PBEsol, at 300 K with vibrations gives BaSi6 (space group Cmcm) a finite-temperature volume V at room temperature (DFT-PBEsol, vibrations included) of 19.69 Å^3/atom. In experiments on it, the volume is 19.84 Å³/atom (293 K, diffraction).

r²SCAN gives LiMoIr6 (space group P-6m2) an E_f of -0.20 eV per atom.